First-principles data

Zr25Pd3Ge12 (P6_3/mcm, hexagonal) was studied in r²SCAN, where its density equals 7.23 g/cm³, its energy above competing phases equals 47 meV/atom, its cohesive energy equals 5.80 eV/atom and its states at Fermi level equals 0.73 per eV per atom.
GaAl7O12 (R-3, rhombohedral) was studied in r²SCAN, where its net moment equals 0.00 μB per atom.
Within HSE06, plumbous oxide (P6_3mc, hexagonal) is found to have a calculated least direct gap of 2.37 eV and a calculated band gap with spin-orbit coupling of 2.01 eV. In the lab, PbO (P4/nmm) shows a smallest direct gap of 2.84 eV (300 K, optical absorption). In the lab, PbO (tetragonal, P4/nmm) shows a band gap of 1.9 eV (indirect).
Ba6Ca2HgSe3O18 (150) (Immm, orthorhombic) was studied in r²SCAN, where its surface energy equals 0.90 J/m².
Ca7Ta16PoO48 (I-42m, tetragonal) was studied in r²SCANh, where its net moment equals 0.00 μB per atom.
Within r²SCAN, Sc2Nb2AlC2Cl (P-6m2, hexagonal) is found to have a net moment of 0.00 μB per atom.
La3BiO (211) (Pm-3m, cubic) was studied in r²SCAN+rVV10, where its work function equals 3.02 eV.
Within r²SCAN, from the Fermi surface, ZrTiNi2 (Amm2, orthorhombic) is found to have a mean plasma frequency of 3.26 eV.
ThAu2InAl (P4/nmm, tetragonal) was studied in r²SCAN, where its shear modulus equals 38 GPa and its Young's modulus equals 103 GPa.
Within r²SCAN, ZnAl2P2S (Imm2, orthorhombic) is found to have a net moment of 0.00 μB per atom.
La3YTi2O10 (Pm, monoclinic) was studied in r²SCAN, where its density equals 5.30 g/cm³, its energy above competing phases equals 23 meV/atom and its cohesive energy equals 7.03 eV/atom.
InAlO2 (R-3m) was studied in r²SCAN, where its density equals 6.16 g/cm³, its energy above competing phases equals 66 meV/atom, its cohesive energy equals 5.31 eV/atom and its states at Fermi level equals 0.00 per eV per atom.